| crystal | symmetry | system | theory | remark | result | measured |
|---|---|---|---|---|---|---|
| (0 1 0)-oriented MnP-type nickel germanide surface | - | film thickness 3.5 Å | DFT (PBE) | - | work function Φ 4.82 eV | - |
| Ti₂VCN₂ | P3m1, trigonal | neutral vacant nitrogen site (Va_N) (next to 6 Ti), pure-element reservoirs, 24-atom supercell | PET-OMAD-S (machine-learned potential) | - | defect formation enthalpy ΔH_f 2.83 eV | - |
| ordered InP₀.₂As₀.₈ | Cm, monoclinic | neutral vacant indium site (Va_In) (site 4 of 5), 30-atom supercell | HSEsol | - | calculated gap between the highest occupied and lowest unoccupied levels 0.000 eV | - |
| GeSi₃C₃Sn | P3m1, trigonal | neutral vacant silicon site (Va_Si) (site 1 of 3), 32-atom supercell | DFT (PBE) | - | density of states N(E) averaged over approximately E_F ± 0.4 eV 0.169 states/eV per atom | - |
| ordered Sb₂Se₁.₅Te₁.₅ | Pm, monoclinic | - | r2SCAN meta-GGA | doubtful: it includes the strain energy of another functional's geometry | enthalpy of formation -0.16 eV atom⁻¹ | - |
| NbO₂ (niobium dioxide) | C2/m, monoclinic | (1 0 0)-oriented surface, film thickness 18.4 Å | r2SCAN meta-GGA | - | density of states N(E) averaged over approximately E_F ± 0.2 eV 0.312 states/eV per atom | - |
| FeO (iron(II) oxide) | P4₂/mmc, tetragonal | (1 0 1)-oriented surface, film thickness 9.9 Å | LDA+U | not the ground state | magnetic moment per atom 2.00 Bohr magnetons per atom | - |
| (1 0 0)-oriented B₃Sb₂As surface | Imm2, orthorhombic | film thickness 7.2 Å | PBE0@PBE | - | calculated VBM–CBM gap 1.74 eV | - |
| ZrGeO4 | I41/a | (001) surface, 10.5 Å film | DFT (PBEsol) | - | VBM depth below vacuum 7.56 eV | - |
| cubic rubidium selenide | - | - | r2SCAN+D3(BJ)-ATM | - | average volume per atom 42.5 Å³ per atom | volume 42.97 Å³/atom (diffraction) |
| (1 0 0)-oriented Hg₂ZnSeTe₂ surface | I4̄m2, tetragonal | film thickness 4.5 Å | DFT (PBE) | - | E_vac − E_CBM 4.05 eV | - |
| Na3LiC2O6 | Cm | - | DFT (PBEsol) | - | average distance from Na to its 6 nearest neighbors 2.430 Å; average distance from Li to its 6 nearest neighbors 2.319 Å | - |
| Au₃Bi | Pmmn, orthorhombic | - | MS2 | - | density of states N(E) averaged over approximately E_F ± 0.2 eV 0.439 states/eV per atom | - |
| Pb4SSeTe2 | Pmm2 | - | r2SCAN meta-GGA | - | a-axis length 4.440 Å; unit-cell parameter b 6.360 Å; length of lattice vector c 8.930 Å | - |
| (101̄0)-oriented Hf₂ZrC₃ surface | P3̄m1, trigonal | film thickness 11.3 Å | r2SCAN+SOC | - | work function Φ 3.86 eV | - |
| MnVN2 | R-3m | (11-20) surface, 5.8 Å film | DFT (PBE) | - | surface energy σ 1.33 J/m2 | - |
| GeBiSbTe₄ | Pm, monoclinic | free-standing 2D crystal, 1L | rev-vdW-DF2 | - | average nearest-neighbor distance 2.976 Å; separation of the outermost nuclei along the surface normal 11.27 Å; a-axis length 4.272 Å; unit-cell parameter b 7.399 Å | - |
| HfTa₂C₃ | Cmcm, orthorhombic | - | PET-OMat-S (machine-learned potential) | - | polycrystalline shear modulus in the Voigt-Reuss-Hill approximation 188.9 GPa; Hill Young's modulus E_H 464.0 GPa | - |
| (1 0 0)-oriented rutile osmium dioxide surface | - | film thickness 4.5 Å | r2SCAN+rVV10 | - | work function Φ 5.41 eV | - |
| (112̄0)-oriented ZrSiC₂ surface | P3m1, trigonal | film thickness 8.2 Å | rev-vdW-DF2 | doubtful: it includes the strain energy of another functional's geometry | surface energy σ 1.41 J/m2 | - |
| GaAlAsSb | R3m | neutral Al-on-As antisite, 28-atom cell, from the pure elements | PW91 | doubtful: it includes the strain energy of another functional's geometry | defect formation enthalpy ΔH_f 2.64 eV | - |
| (112̄0)-oriented ordered Ga₀.₅Al₀.₅P₀.₅Sb₀.₅ surface | R3m, rhombohedral | film thickness 6.2 Å | DFT (PBE) | - | E_vac − E_CBM 4.84 eV | - |
| (0 1 0)-oriented TiGeO₄ surface | Cmmm, orthorhombic | film thickness 16.1 Å | r2SCAN meta-GGA | - | E_vac − E_CBM 6.44 eV | - |
| BiSbSeTe₂ | R3m, rhombohedral | free-standing 2D crystal, 2 ML | r2SCAN+rVV10 | doubtful | E_vac − E_CBM 5.07 eV | - |